PuSeF [P21/m] by r2SCAN → DOS effective mass m$_{d}$* of the conduction band 8.5 mₑ, conduction band effective density of states N$_{c}$ at 300 K 6.2e+20 cm^-3, energy separation to the next conduction band of the same spin 0.25 eV, hole effective mass 0.89 mₑ, effective hole mass for density of states calculations 1.6 mₑ, effective density of states at the valence band edge at 300 K 4.9e+19 cm^-3
Y3Cr8Al28 [C2/m] by r2SCAN → formation energy from the elements -0.24 eV/atom
monoclinic Cs$_{3}$Ti$_{3}$Te$_{11}$ [P2$_{1}$/c, No. 14] by r2SCAN+rVV10 → atomic volume 36.8 A^3/atom
rhombohedral NaLi$_{6}$SbO$_{6}$ [R$\bar{3}$m, No. 166] by HSE06 → computed lowest direct bandgap 4.68 eV, bandgap calculated with spin–orbit coupling (SOC) 4.68 eV, computed spin-orbit-corrected direct band-gap energy 4.68 eV
tetragonal YMnCuGe$_{2}$ [I$\bar{4}$m2, No. 119] by r2SCAN → μ_Y 0.03 Bohr magnetons, μ_Mn 3.52 Bohr magnetons, μ_Cu 0.03 Bohr magnetons, μ_Ge -0.05 Bohr magnetons
cubic Ti$_{3}$Sn [Pm$\bar{3}$m, No. 221] by r2SCAN → Re(ε) at 633 nm -1.1, imaginary part of the dielectric constant at a wavelength of 633 nm 21
tetragonal Hf$_{4}$Ru$_{3}$Rh [I4/mmm, No. 139] by r2SCAN → intensity reflection coefficient at 450 nm 42 %, intensity reflection coefficient at 550 nm 44 %, intensity reflection coefficient at 633 nm 49 %, intensity reflection coefficient at 650 nm 50 %
monoclinic Ca$_{2}$CeThN$_{4}$ [P2/m, No. 10] by r2SCAN shifted to the HSE06 gap → RI (589 nm, ⊥ bc plane) 2.82, real part of the refractive index for E ∥ b at 589 nm 3.21, refractive index for 589 nm light polarised parallel to the c-axis 3.25
orthorhombic Dy$_{3}$GaS$_{6}$ [Cmc2$_{1}$, No. 36] by HSE06 (remark: 4f levels left out) → computed lowest direct bandgap 3.07 eV; vs experiment: band gap 2.8 eV (powder, optical absorption edge)
tetragonal PaPuS$_{4}$ [P4/mmm, No. 123] by r2SCAN → μ_Pa 0.18 Bohr magnetons, μ_Pu 4.69 Bohr magnetons, μ_S -0.05 Bohr magnetons
MoGaAl4 [P6322] by r2SCAN → average Bader volume of Mo 23.1 Å3, average Bader volume of Ga 17.8 Å3, average Bader volume of Al 12.5 Å3
MgIn2N2 [R-3m] by r2SCAN → DOS effective mass m$_{d}$* of the conduction band 0.098 mₑ, conduction band effective density of states N$_{c}$ at 300 K 7.7e+17 cm^-3, splitting between the lowest and second-lowest conduction bands 3.27 eV, hole effective mass 0.54 mₑ, effective hole mass for density of states calculations 3.8 mₑ, effective density of states at the valence band edge at 300 K 1.8e+20 cm^-3